DFT results

Hf2W2C3 (C2/m, #12)
functional: PBEsol
enthalpy of formation: -0.61 eV per atom

SmFeGe (P4/nmm, #129)
functional: PBEsol
cell volume per atom: 18.7 Å^3/atom

La4CoBiSb (Amm2, #38), uniaxially strained by +3% along [100], zero transverse strain
functional: HSE06
N(E) within ~0.2 eV of EF: 0.539 states/eV per atom
E(ε) − E(0): 8.061 meV per atom
applied uniaxial stress (σ > 0 for tension): 2.643 GPa

Ge3Si7 (Cm, #8)
functional: PBEsol
cell volume per atom: 20.9 Å^3/atom

wurtz-stannite AgCd2GaS4, (001) biaxial strain, ε∥ = -4.5%, ε⊥ = 0
functional: r2SCAN
theoretical bandgap energy: 1.68 eV
expt.: unstrained AgCd2GaS4 (orthorhombic, Pmn21): optical gap = 2.15 eV (300 K)

Pu2Co (P-62m, #189), (0001) biaxial strain, ε∥ = +3.6%, ε⊥ = 0
functional: CHGNet 0.3.0 (machine-learned potential)
E(ε) − E(0): 26.51 meV per atom
mean in-plane normal stress in the tension-positive convention: 5.104 GPa

Sc4O (Cmce, #64), +3.6% shear deformation between [001] and [010]
functional: PBEsol
N(E) within ~0.2 eV of EF: 1.572 states/eV per atom
E(ε) − E(0): 2.983 meV per atom
shear stress τ: 1.457 GPa

CdPt4PdSb (P4/mmm, #123)
functional: SCAN
N(E) within ~0.2 eV of EF: 0.370 states/eV per atom

VMo2Si3C6 (P3m1, #156), uniaxially strained by +3% along [1-100], zero transverse strain
functional: r2SCAN
average nearest-neighbor distance ⟨dNN⟩: 1.934 angstrom
shortest bond length from Si to its first coordination sphere: 1.907 angstrom
d_max from Si to its first coordination shell: 1.947 angstrom

MnFeGe (P63/mmc, #194), pressurized to 6 GPa
functional: MACE-MPA-0 (machine-learned potential)
cell volume per atom: 11.9 Å^3/atom

MoCo5 (Cmmm, #65)
functional: r2SCAN
magnetic moment per atom: 1.10 μ_B/atom

Ag5Au3 (P2/m, #10)
functional: EAM (force field)
bulk modulus B0: 116 GPa

SrPdO3 (P63/mmc, #194)
functional: PET-MAD-S 1.6 (machine-learned potential)
remark: without LO-TO splitting
highest-frequency Γ mode without LO–TO splitting: 641 cm-1

La3GeS2 (C2/c, #15)
functional: r2SCAN
enthalpy of formation: -2.02 eV per atom

Au2CdZn (P4/mmm, #123), P4/mmm symmetry prior to optimization
functional: MS1
enthalpy of formation: -0.23 eV per atom

Pb2CdZnSe4 (Pm, #6), pressurized to 2 GPa
functional: r2SCAN
cell volume per atom: 29.5 Å^3/atom

Ca4CdSn2 (R-3m, #166)
functional: LDA
N(E) within ~0.2 eV of EF: 0.184 states/eV per atom

Ca2MgAuN (P4/mmm, #123)
functional: r2SCAN
enthalpy of formation: -0.78 eV per atom

Cr2B (I4/mcm, #140), -1% axial strain in the [001] direction
functional: SevenNet-0 (machine-learned potential)
cell volume per atom: 9.4 Å^3/atom
expt.: unstrained Cr2B (I4/mcm): volume = 9.67 Å³/atom (diffraction)

HgSe (P3221, #154), uniaxially strained by +2.4% along [1-100], zero transverse strain
functional: r2SCAN
remark: doubtful: two programs disagree under PBEsol
electron effective mass m*: 0.61 mₑ
expt.: unstrained HgSe (zinc blende, F-43m): electron mass = 0.03 m_e

ScTiP2 (R-3m, #166)
functional: N12
N(E) within ~0.2 eV of EF: 0.491 states/eV per atom
mean Fermi speed: 4.444 10⁵ m/s

KNaUCl6 (Cm, #8)
functional: MACE-MPA-0 (machine-learned potential)
enthalpy of formation: -1.95 eV per atom
expt.: KNaUCl6 (phase not stated): formation enthalpy = -452 kcal/mol (298 K)

ScCuZnAl (F-43m, #216)
functional: HSE06
theoretical bandgap energy: 0.00 eV

Mn2SnPb3 (Fmm2, #42), ε_biax = +2.4% in the (001) plane
functional: r2SCAN
magnetic moment per atom: 1.24 μ_B/atom